Calculated properties

With DD-RSH-CAM, we obtain for Tl5F3Br2 (C2/m, No. 12) a calculated maximum bandgap in the neighbourhood of the Fermi energy of 3.585 eV and a calculated electronic gap between occupied and empty levels of 3.585 eV.
Calculations on the neutral O vacancy (VO) (2-fold site) in glaserite-type K3NaMo2O8 (P-3m1, No. 164) (42-atom simulation cell) with r2SCAN+rVV10 (remark: doubtful) yield a calculated maximum bandgap in the neighbourhood of the Fermi energy of 2.747 eV.
With AM05, we obtain for La3BiO3 (C2/m, No. 12) a calculated maximum bandgap in the neighbourhood of the Fermi energy of 0.541 eV and a calculated electronic gap between occupied and empty levels of 0.541 eV.
With HSE, we obtain for N replacing O (NO) (site 3 of 3) in Rb2LiAsO4 (Cmc21, No. 36) (on 1 of 24 sublattice sites) a calculated maximum bandgap in the neighbourhood of the Fermi energy of 2.745 eV, a calculated electronic gap between occupied and empty levels of 2.745 eV, a net spin magnetic moment per cell of 1 μB and a highest spin magnetic moment among all atomic sites of 0.634 μB.
With DD-RSH-CAM, we obtain for neutral Pt on the Se site (PtSe) (next to 1 Pt and 2 Ti) in TiPtS2Se2 (Pm, No. 6) (24-atom simulation cell) a calculated maximum bandgap in the neighbourhood of the Fermi energy of 1.045 eV and a calculated electronic gap between occupied and empty levels of 1.045 eV.
With GGA-PBEsol, we obtain for S replacing I (SI) in BaTeI (C2/m, No. 12) (on 1 of 10 sublattice sites) (remark: doubtful: the cells may be in different spin or electronic states, so their differences needn't come from the stated change) a calculated maximum bandgap in the neighbourhood of the Fermi energy of 0.565 eV.
With revPBE0, we obtain for C substituting for Zn (site 2 of 2) in 4H-ZnS (P63mc) (1 in 16) a calculated maximum bandgap in the neighbourhood of the Fermi energy of 2.484 eV and a calculated electronic gap between occupied and empty levels of 2.484 eV. In the lab, undoped ZnS (4H, P63mc) shows a band gap of 3.85 eV.
Calculations on Pd replacing Ni (PdNi) in Ti4Pt3NiGe4 (R3m, No. 160) (on 1 of 4 sublattice sites) with r²SCAN yield a calculated maximum bandgap in the neighbourhood of the Fermi energy of 0.876 eV and a calculated electronic gap between occupied and empty levels of 0.876 eV.
Calculations on Pt replacing Ag (PtAg) (10-fold site) in SrAgO2 (C2/m, No. 12) (on 1 of 6 sublattice sites) with HSE (remark: doubtful) yield a calculated maximum bandgap in the neighbourhood of the Fermi energy of 0.950 eV.
Calculations on the neutral Se vacancy (VSe) (site 1 of 5) in In7GaTe3Se5 (P3m1, No. 156) (48-atom simulation cell) with HSE06+D3(BJ) yield a calculated maximum bandgap in the neighbourhood of the Fermi energy of 0.682 eV and a calculated electronic gap between occupied and empty levels of 0.682 eV.
Calculations on Zr replacing Sc (ZrSc) (site 3 of 3) in Y2Sc3In2N7 (R3m, No. 160) (on 1 of 9 sublattice sites) with HSE yield a calculated maximum bandgap in the neighbourhood of the Fermi energy of 1.395 eV and a calculated electronic gap between occupied and empty levels of 0.000 eV.
With AM05, we obtain for the neutral P vacancy (VP) (site 5 of 6) in Al7P6As (R3m, No. 160) (56-atom simulation cell) (remark: doubtful: the moment doesn't fit the electron count, so bands are partly filled on this k-mesh) a calculated maximum bandgap in the neighbourhood of the Fermi energy of 0.371 eV and a calculated electronic gap between occupied and empty levels of 0.000 eV.
Calculations on Hg replacing Cd (HgCd) in wurtzite-stannite copper cadmium germanium sulfide (Pmn21, No. 31) (25% Hg doping) with LDA yield a calculated maximum bandgap in the neighbourhood of the Fermi energy of 0.296 eV and a calculated electronic gap between occupied and empty levels of 0.296 eV. In experiments on undoped Cu2CdGeS4 (orthorhombic wurtzite-like, Pmn21), the band gap is 2.05 eV (quoted from earlier experiment).
With HSE06+D3(BJ), we obtain for BiSb2GaTe6 (P1) a calculated maximum bandgap in the neighbourhood of the Fermi energy of 0.671 eV and a calculated electronic gap between occupied and empty levels of 0.671 eV.
Calculations on the neutral Be vacancy (VBe) (site 2 of 4) in Be4CdZn3Te8 (P3m1, No. 156) (48-atom simulation cell) with DD-RSH-CAM (remark: doubtful: the moment doesn't fit the electron count, so bands are partly filled on this k-mesh) yield a calculated maximum bandgap in the neighbourhood of the Fermi energy of 1.687 eV, a calculated electronic gap between occupied and empty levels of 0.000 eV, a net spin magnetic moment per cell of 1 μB and a highest spin magnetic moment among all atomic sites of 0.236 μB.
Calculations on Te replacing Cl (TeCl) in a sheet of CaZnAsCl (on 1 of 8 sublattice sites) with HSEsol yield a calculated maximum bandgap in the neighbourhood of the Fermi energy of 1.510 eV and a calculated electronic gap between occupied and empty levels of 0.000 eV.
With revPBE0, we obtain for C replacing N (CN) (next to 4 Sc and 2 Y) in Y2Sc5AlN8 (C2/m, No. 12) (on 1 of 16 sublattice sites) a calculated maximum bandgap in the neighbourhood of the Fermi energy of 1.604 eV, a calculated electronic gap between occupied and empty levels of 1.604 eV, a net spin magnetic moment per cell of 1 μB and a highest spin magnetic moment among all atomic sites of 0.590 μB.
Calculations on C substituting for N (site 4 of 4) in In5GaN6 (R3) (1 in 12) with HSE yield a calculated maximum bandgap in the neighbourhood of the Fermi energy of 0.602 eV and a calculated electronic gap between occupied and empty levels of 0.000 eV.
Calculations on the neutral O vacancy (VO) in LiBaOH (P4/nmm, No. 129) (32-atom simulation cell) with GGA-PBEsol yield a calculated maximum bandgap in the neighbourhood of the Fermi energy of 1.888 eV and a calculated electronic gap between occupied and empty levels of 0.000 eV.
With r²SCAN, we obtain for Hg substituting for Ag (site 1 of 2) in Ag2TlAlS4 (I-4) (1 in 8) a calculated maximum bandgap in the neighbourhood of the Fermi energy of 0.706 eV and a calculated electronic gap between occupied and empty levels of 0.000 eV.
With PBEsol0, we obtain for the neutral Ge vacancy (VGe) in Hg2GeSe4 (I-4, No. 82) (35-atom simulation cell) a calculated maximum bandgap in the neighbourhood of the Fermi energy of 1.937 eV and a calculated electronic gap between occupied and empty levels of 1.937 eV. When undoped Hg2GeSe4 (low-temperature tetragonal, I-4) is measured, the band gap is 1.17 eV.
With HSE, we obtain for pyrite platinum pernitride a calculated maximum bandgap in the neighbourhood of the Fermi energy of 2.634 eV and a calculated electronic gap between occupied and empty levels of 2.634 eV.
With HSE, we obtain for Sb replacing Ti (SbTi) (site 2 of 3) in Na2Ti6O13 (sodium hexatitanate) (P-1, No. 2) (on 1 of 12 sublattice sites) a calculated maximum bandgap in the neighbourhood of the Fermi energy of 4.434 eV and a calculated electronic gap between occupied and empty levels of 0.000 eV. Experiment gives undoped Na2Ti6O13 (C2/m) a band gap of 3.5 eV (powder).
Calculations on Ge2N2O (Cmc21) with HISS yield a calculated maximum bandgap in the neighbourhood of the Fermi energy of 5.660 eV and a calculated electronic gap between occupied and empty levels of 5.660 eV.
With GGA-PBEsol, we obtain for Fe replacing Cd (FeCd) in hexagonal cadmium sulfide (on 1 of 18 sublattice sites) (remark: doubtful: the moment doesn't fit the electron count, so bands are partly filled on this k-mesh) a calculated maximum bandgap in the neighbourhood of the Fermi energy of 0.881 eV and a calculated electronic gap between occupied and empty levels of 0.000 eV. Experimentally, undoped CdS (wurtzite, P63mc) has a band gap of 2.42 eV (at Γ).
Calculations on C replacing N (CN) in ZnHfN2 (I-42d, No. 122) (on 1 of 16 sublattice sites) with HSE yield a calculated maximum bandgap in the neighbourhood of the Fermi energy of 1.334 eV, a calculated electronic gap between occupied and empty levels of 1.259 eV, a net spin magnetic moment per cell of 1 μB and a highest spin magnetic moment among all atomic sites of 0.342 μB.
With r2SCANh, we obtain for Mg2HfO4 (Fd-3m, No. 227) a calculated maximum bandgap in the neighbourhood of the Fermi energy of 6.041 eV and a calculated electronic gap between occupied and empty levels of 6.041 eV.
With r2SCAN+D3(BJ)+SOC, we obtain for Al3PAs2 (Pm) a calculated maximum bandgap in the neighbourhood of the Fermi energy of 1.675 eV and a calculated electronic gap between occupied and empty levels of 1.675 eV.
With HSE, we obtain for the neutral Ge vacancy (VGe) (site 3 of 11) in Ge11Si (Pm, No. 6) (48-atom simulation cell) a calculated maximum bandgap in the neighbourhood of the Fermi energy of 0.221 eV and a calculated electronic gap between occupied and empty levels of 0.000 eV.
Calculations on KNbP2O8 (C2/c) with r²SCAN yield a calculated maximum bandgap in the neighbourhood of the Fermi energy of 3.269 eV and a calculated electronic gap between occupied and empty levels of 3.269 eV.
Calculations on Hg replacing Zn (HgZn) in HZnOF (Pnma, No. 62) (on 1 of 8 sublattice sites) with MS0 yield a calculated maximum bandgap in the neighbourhood of the Fermi energy of 2.345 eV and a calculated electronic gap between occupied and empty levels of 2.345 eV. In experiments on undoped HZnOF (Pna21), the optical gap is 3.6 eV (298 K, direct transition assumed, UV-Vis Tauc plot).
Calculations on the neutral Sb vacancy (VSb) (site 2 of 3) in Ga6PAs2Sb3 (Cm, No. 8) (36-atom simulation cell) with r2SCAN+rVV10 yield a calculated maximum bandgap in the neighbourhood of the Fermi energy of 0.416 eV and a calculated electronic gap between occupied and empty levels of 0.000 eV.